First-principles data

Th2RuPdBi2 in P-4m2, tetragonal by HSE06 -> theoretical smallest valence-to-conduction band separation at the same k-point 0.87 eV
Nb4CrGe3 in I4/mcm, tetragonal by r²SCAN -> average volume per atom 16.1 Å^3/atom
Bi2TeO6 in P21/c by r2SCAN+D4 -> static dielectric constant ε0 62.3; vs experiment: Bi2TeO6 (phase not stated): static permittivity = 56 (ceramic, microwave frequency, sintered in oxygen)
BiNi3Se6 in R-3, rhombohedral by a learned potential, which relaxed it where DFT didn't -> equilibrium volume predicted by a machine-learned interatomic potential 22.20 Å^3/atom, formation energy after relaxation with a machine-learned potential only -0.255 eV per atom, energy above hull after MLIP-only relaxation 104 meV atom⁻¹
LaIn2I5 in P2_1/m, monoclinic by r2SCAN+rVV10 -> closest approach in energy of the next band to the lowest conduction band in the vicinity of the CBM 0.02 eV, smallest energy separation to the next band among states near the valence band maximum 0.00 eV, splitting between the spin-up and spin-down conduction band minima 0.00 eV, absolute VBM offset between spin channels 0.00 eV, average in-plane mh* 0.35 m0
Li5HgBi in R3m, rhombohedral by r²SCAN -> formation energy -0.46 eV per atom
Al2ZrTe4Cl2 in P-3m1, trigonal by r2SCAN+D4 -> crystal density 4.16 g/cm³, energy relative to competing phases 25 meV atom⁻¹, total density of states (TDOS) at EF 0.03 per eV per atom
RbAgThF6 in P-6 by r²SCAN -> crystal density 6.08 g/cm³, energy relative to competing phases 39 meV atom⁻¹, cohesive energy 5.06 eV per atom
ScSiB3O8 in P2_12_12_1, orthorhombic by r²SCAN -> theoretical smallest valence-to-conduction band separation at the same k-point 4.28 eV
Na2SiO3 in Cmc2_1, orthorhombic by r²SCAN -> CBM effective mass 0.49 m0
Sr4Ca3Nb8O24 in Pm, monoclinic, wavelength: 633, thickness: 10 by r2SCAN, from the optical spectrum -> free-carrier plasma frequency ωp 3.94 eV
NbS2BrCl in Cm, monoclinic by r2SCAN+D4 -> largest principal effective mass of holes 24.15 m0, density of states effective mass of holes mdh 4.64 m0, VB1–VB2 splitting at the VBM 0.15 eV, smallest energy separation to the next band among states near the valence band maximum 0.06 eV, average in-plane mh* 0.93 m0
Sr2AgPI2 in P6_3/mmc, hexagonal by an independent-particle absorption spectrum (r2SCAN+rVV10, shifted to HSE06's gap) -> birefringence at 589 nm 0.315, refractive index at 589 nm 2.57, theoretical energy of the absorption threshold above the fundamental gap 0.00 eV
MgHCl in P4/nmm, tetragonal by r²SCAN -> formation energy -1.09 eV per atom
Na2H(OH) in Pmmn, orthorhombic by r2SCAN+rVV10 -> average volume per atom 11.6 Å^3/atom
NaDyTi2O6 in R3 by r²SCAN (remark: 4f levels left out) -> theoretical electronic band gap 3.39 eV
LiZn2 in Fd-3m, cubic by r2SCAN, for the best-conducting or the mean polarisation -> energy ħω_pl of the lowest plasma resonance (highest-conductivity or mean polarisation) 11.82 eV
CaPt4Si4 in I422, tetragonal by PBE -> net magnetic moment μ 0.00 μ_B/atom
SrNiO2 in Cmcm, orthorhombic by r²SCAN -> average volume per atom 13.8 Å^3/atom; vs experiment: volume = 14.34 Å³/atom (diffraction)
Th3AlC in Pm-3m, cubic by r2SCAN, from the optical spectrum -> free-carrier plasma frequency ωp 4.18 eV
zinc-blende AlP in F-43m, cubic by r²SCAN -> r2SCAN λep at a hole doping of 0.1 h⁺/atom 0.40, ω_log (r2SCAN, 0.1 holes/atom) 22.9 meV, anisotropic Tc at a doping of 0.1 holes per atom (r2SCAN) 0.9 K, r2SCAN-calculated critical temperature for superconductivity at a hole doping level of 0.1 per atom 0.9 K
Cs2ThCl6 in P-3m1, trigonal by r2SCAN+rVV10 -> crystal density 4.01 g/cm³, energy relative to competing phases -80 meV atom⁻¹, cohesive energy 4.31 eV per atom
AgAlSe2 in P-4m2, tetragonal by r2SCAN+rVV10 with independent particles and r2SCAN+rVV10's gap, where absorption reaches 1 per μm -> threshold energy hν for an absorption coefficient of 1 per micron 1.41 eV
MgMn2As2 in P-3m1, trigonal by r²SCAN -> average volume per atom 19.5 Å^3/atom
MgGa2Te4 in I-4, tetragonal, temperature: 300, carriers: electrons, doping: 19 by phonons at Γ and the response to a field (r2SCAN+rVV10) -> static dielectric constant used in AMSET 10.2, effective polar-mode energy Epo 25 meV
TiPtZn2 in Fm-3m by r2SCAN+rVV10 -> hyperbolic bandwidth 0.00 eV, CIELAB chroma 17, color coordinate L* 77, CIELAB a* -7, b* (yellowness/blueness) 16, lowest principal plasma energy 2.76 eV
hexagonal Laves phase CaMg2 by r²SCAN -> net magnetic moment μ 0.00 μ_B/atom
Na3CrF6 in Fm-3m, cubic by r2SCAN+U -> crystal density 2.98 g/cm³, energy relative to competing phases 91 meV atom⁻¹
K2O in P-3m1, trigonal by r2SCAN+rVV10 -> crystal density 2.19 g/cm³, energy relative to competing phases 113 meV atom⁻¹, cohesive energy 2.67 eV per atom; vs experiment: K2O (Fm-3m): cohesive energy = 185 kcal/mol (298 K); K2O (phase not stated): density = 2.32 g/cm³ (293 K, cubic)
SrGaSnH in P3m1, trigonal, element: Sr by PBEsol, harmonic -> PBEsol rms displacement of Sr along one axis at 298 K 0.113 Å
SnSbTe4 in P-3m1, trigonal by r2SCAN+rVV10 -> plasmonic quality factor −ε1/ε2 at 300 nm 1.09
SmCrS3 in Pnma, orthorhombic by r²SCAN -> electron density-of-states effective mass 0.53 m0, electron effective mass in the lightest direction 0.35 m0, heaviest principal electron mass 0.82 m0, energy of the next band above the CBM at the same k-point, relative to the CBM 0.64 eV, density of states effective mass of holes mdh 0.72 m0, hole effective mass in the lightest direction 0.35 m0